Computed values

| crystal | symmetry | theory | remark | result | experimental value |
|---|---|---|---|---|---|
| orthorhombic MoMnMgO<sub>4</sub> | Imm2 | DFT-r2SCAN | - | maximum local magnetic moment 3.95 μ_B; magnetisation μ<sub>0M</sub> 0.00 T; energy gain of the FM state over the most stable alternative spin configuration -21.7 meV per magnetic atom | - |
| cubic YRbCs<sub>2</sub>F<sub>6</sub> | Fm-3m | DFT-r2SCAN | - | magnetic moment 0.00 Bohr magnetons per atom | - |
| rhombohedral TmErN<sub>2</sub> | R-3m | DFT-HSE06 | 4f levels left out | computed band-gap energy 0.97 eV | - |
| tetragonal BaAg<sub>2</sub>C<sub>4</sub>N<sub>4</sub> | I4/mmm | r2SCANh | - | energy gap at the r²SCANh level 2.53 eV; minimum direct gap minus fundamental gap from r2SCANh 1.14 eV | - |
| orthorhombic RhMn<sub>3</sub>Sc<sub>2</sub> | Cmcm | DFT-r2SCAN | - | maximum local magnetic moment 3.41 μ_B; magnetisation μ<sub>0M</sub> 0.00 T; absolute spin polarisation at the Fermi level 0.0 %; energy gain of the FM state over the most stable alternative spin configuration -240 meV per magnetic atom | - |
| trigonal VTi<sub>2</sub>NaSe<sub>4</sub> | P-3m1 | r2SCAN+rVV10 | - | ΔE<sub>f</sub> -1.25 eV/atom | - |
| Tl2HgSnTe4 | C222 | r2SCAN+rVV10 | - | computed band-gap energy 0.35 eV | - |
| cubic Tc<sub>2</sub>NbZr | Fm-3m | DFT-r2SCAN | - | volumetric mass density 9.43 g/cm3; energy above the convex hull of competing phases 9 meV atom⁻¹; atomisation energy per atom 6.57 eV/atom; density of states at the Fermi energy 0.77 per eV per atom | - |
| tetragonal MnThSi | P4/nmm | DFT-r2SCAN | - | maximum local magnetic moment 3.50 μ_B; magnetisation μ<sub>0M</sub> 0.00 T; absolute spin polarisation at the Fermi level 0.0 %; energy gain of the FM state over the most stable alternative spin configuration -144.5 meV per magnetic atom | - |
| LiInSn2 | P43212 | DFT-r2SCAN | - | volumetric mass density 5.88 g/cm3; atomisation energy per atom 2.66 eV/atom; density of states at the Fermi energy 0.213 per eV per atom | - |
| trigonal TiLi<sub>2</sub>O<sub>3</sub> | P3<sub>1</sub>12 | GW (G₀W₀@r2SCAN) | - | computed band-gap energy 4.59 eV | - |
| rhombohedral K<sub>3</sub>SbO<sub>3</sub> | R3m | r2SCAN+rVV10 | - | average volume per atom 20.1 Å^3/atom | K3SbO3 (P213): volume = 20.81 Å³/atom (293 K, diffraction) |